Calculated properties

| compound | space group | system | functional | result | lab value |
|---|---|---|---|---|---|
| Pt5NiAs | P4/mmm | - | DFT-r2SCAN | lattice constant a 3.884 Å; lattice constant c 7.180 Å; density 17.00 g/cm³; mean distance to the nearest neighbour 2.601 Å | - |
| TiCo$_{6}$Si$_{4}$ | No. 187 | at 4 GPa | DFT-r2SCAN | lattice constant a 6.418 Å; lattice constant c 3.451 Å; density 6.930 g/cm³; mean distance to the nearest neighbour 2.261 Å; shortest distance from Co to its first shell of neighbours 2.198 Å; longest distance from Co to its first shell of neighbours 2.817 Å | - |
| Fe$_{2}$TaB$_{4}$ | No. 71 | - | DFT-PBEsol | lattice constant a 2.986 Å; lattice constant b 3.142 Å; lattice constant c 12.50 Å; density 9.512 g/cm³; mean distance to the nearest neighbour 1.932 Å | - |
| C$_{4}$Si | No. 160 | +2.4% uniaxial strain along [0001] | DFT-r2SCAN | lattice constant a 2.763 Å; lattice constant c 35.07 Å; density 3.272 g/cm³; mean distance to the nearest neighbour 1.626 Å; shortest distance from Si to its first shell of neighbours 1.768 Å; longest distance from Si to its first shell of neighbours 1.945 Å | - |
| Ga$_{6}$InP$_{7}$ | No. 160 | - | DFT-r2SCAN | lattice constant a 3.897 Å; lattice constant c 67.03 Å; density 4.237 g/cm³; mean distance to the nearest neighbour 2.368 Å | - |
| AlB2-type niobium diboride | - | - | DFT-r2SCAN | lattice constant a 3.103 Å; lattice constant c 3.320 Å; density 6.871 g/cm³; mean distance to the nearest neighbour 2.008 Å | a = 3.102 Å, density = 6.97 g/cm³ (hexagonal) |
| Nb$_{2}$NiSe$_{6}$ | No. 12 | - | r2SCAN+rVV10 | lattice constant a 12.60 Å; lattice constant b 3.398 Å; lattice constant c 10.39 Å; density 6.084 g/cm³; mean distance to the nearest neighbour 2.448 Å; β of the conventional cell 118.2 ° | - |
| Ti$_{3}$STe$_{5}$ | No. 156 | - | r2SCAN+D3(BJ) | lattice constant a 3.699 Å; lattice constant c 19.64 Å; density 5.807 g/cm³; mean distance to the nearest neighbour 2.686 Å; shortest distance from Te to its first shell of neighbours 2.749 Å; longest distance from Te to its first shell of neighbours 2.807 Å | - |
| coesite (silica) | - | +1% biaxial strain in the (100) plane | DFT-r2SCAN | lattice constant a 7.138 Å; lattice constant b 12.53 Å; lattice constant c 7.208 Å; density 2.855 g/cm³; mean distance to the nearest neighbour 1.615 Å; shortest distance from Si to its first shell of neighbours 1.607 Å | SiO2 (coesite, C2/c): a = 7.143, c = 12.36 Å (296 K, monoclinic setting with gamma = 120 deg, X-ray diffraction, on the paper's own axes); unstrained SiO2 (α tridymite, C2/c): density = 2270 kg/m³ |
| ordered Ta$_{2.5}$Nb$_{0.5}$S$_{4}$ | No. 6 | at 4.5 GPa | DFT-r2SCAN | lattice constant a 9.446 Å; lattice constant b 3.341 Å; lattice constant c 9.451 Å; density 8.055 g/cm³; mean distance to the nearest neighbour 2.458 Å; shortest distance from Ta to its first shell of neighbours 2.439 Å | - |
| ZrS$_{2}$ (zirconium disulfide) | No. 186 | +1% biaxial strain in the (0001) plane | HSE06+D3 | lattice constant a 3.699 Å; lattice constant c 12.07 Å; density 3.606 g/cm³; mean distance to the nearest neighbour 2.564 Å; shortest distance from Zr to its first shell of neighbours 2.564 Å; longest distance from Zr to its first shell of neighbours 2.564 Å | unstrained ZrS2 (hexagonal, P-3m1): density = 3.82 g/cm³ (298 K) |
| PbAs | No. 12 | - | r2SCAN+rVV10 | lattice constant a 16.55 Å; lattice constant b 4.304 Å; lattice constant c 10.23 Å; density 7.811 g/cm³; mean distance to the nearest neighbour 2.623 Å; β of the conventional cell 98.95 ° | - |
| CuZr2Sb3 | P-4m2 | -1% biaxial strain in the (001) plane | DFT-PBEsol | lattice constant a 3.840 Å; lattice constant c 8.629 Å; density 7.979 g/cm³; mean distance to the nearest neighbour 2.841 Å; shortest distance from Zr to its first shell of neighbours 2.904 Å; longest distance from Zr to its first shell of neighbours 3.079 Å | unstrained CuZr2Sb3 (P-4m2): a = 3.94 Å (powder X-ray diffraction) |
| hexagonal chromium disilicide | - | -1% uniaxial strain along [0001] | DFT-r2SCAN | lattice constant a 4.376 Å; lattice constant c 6.253 Å; density 5.196 g/cm³; mean distance to the nearest neighbour 2.436 Å; shortest distance from Cr to its first shell of neighbours 2.438 Å; longest distance from Cr to its first shell of neighbours 2.530 Å | unstrained CrSi2 (hexagonal, P6222): a = 4.422, c = 6.351 Å, density = 5 g/cm³ (theoretical density) |
| Co$_{3}$Ir$_{3}$W$_{2}$ | No. 187 | -1.5% biaxial strain in the (11-20) plane | DFT-PBEsol | lattice constant a 5.308 Å; lattice constant c 4.122 Å; density 18.27 g/cm³; mean distance to the nearest neighbour 2.566 Å; shortest distance from Ir to its first shell of neighbours 2.565 Å; longest distance from Ir to its first shell of neighbours 2.793 Å | - |
| stillwellite-type lead borophosphate | - | at 1.5 GPa | DFT-HSE06 | lattice constant a 6.903 Å; lattice constant c 6.859 Å; density 5.790 g/cm³; mean distance to the nearest neighbour 1.612 Å; shortest distance from O to its first shell of neighbours 1.437 Å; longest distance from O to its first shell of neighbours 1.575 Å | PbBPO5 (P3121) at ambient pressure: a = 6.91, c = 6.871 Å (X-ray diffraction) |
| VAu$_{2}$BaSe$_{4}$ | No. 23 | no spin | DFT-PBEsol | lattice constant a 6.373 Å; lattice constant b 7.911 Å; lattice constant c 8.206 Å; density 7.210 g/cm³; mean distance to the nearest neighbour 2.486 Å | - |
| Hf5Ga2C3 | R-3m | - | DFT-r2SCAN | lattice constant a 3.282 Å; lattice constant c 49.63 Å; density 11.49 g/cm³; mean distance to the nearest neighbour 2.390 Å; shortest distance from Hf to its first shell of neighbours 2.226 Å; longest distance from Hf to its first shell of neighbours 2.346 Å | - |
| ordered Hf$_{0.5}$Ti$_{0.5}$O$_{2}$ | No. 113 | +0.5% biaxial strain in the (001) plane | DFT-PBEsol | lattice constant a 4.727 Å; lattice constant c 6.131 Å; density 7.039 g/cm³; mean distance to the nearest neighbour 1.971 Å; shortest distance from Ti to its first shell of neighbours 1.939 Å; longest distance from Ti to its first shell of neighbours 2.017 Å | unstrained Hf0.5Ti0.5O2 (Pbcn): density = 7.21 g/cm³ |
| HgIn$_{2}$Te$_{2}$ | No. 11 | - | DFT-PBEsol | lattice constant a 6.117 Å; lattice constant b 4.241 Å; lattice constant c 11.43 Å; density 7.709 g/cm³; mean distance to the nearest neighbour 2.959 Å; β of the conventional cell 95.32 ° | - |
| AgInTeS | I212121 | +2% uniaxial strain along [100] | DFT-r2SCAN | lattice constant a 6.204 Å; lattice constant b 6.274 Å; lattice constant c 11.94 Å; density 5.464 g/cm³; mean distance to the nearest neighbour 2.604 Å; shortest distance from Te to its first shell of neighbours 2.778 Å | - |
| WReS2Te2 | Cm | at 6 GPa | r2SCAN+D3(BJ) | lattice constant a 25.89 Å; lattice constant b 3.210 Å; lattice constant c 5.789 Å; density 9.730 g/cm³; mean distance to the nearest neighbour 2.476 Å; shortest distance from Te to its first shell of neighbours 2.624 Å | - |
| Co5Pd2Ni5 | C2/m | - | DFT-r2SCAN | lattice constant a 10.52 Å; lattice constant b 3.635 Å; lattice constant c 8.004 Å; density 9.682 g/cm³; mean distance to the nearest neighbour 2.436 Å; β of the conventional cell 116.2 ° | - |
| Sn$_{3}$Pd$_{2}$RuMg$_{3}$ | No. 189 | - | DFT-r2SCAN | lattice constant a 7.569 Å; lattice constant c 3.366 Å; density 7.388 g/cm³; mean distance to the nearest neighbour 2.777 Å | - |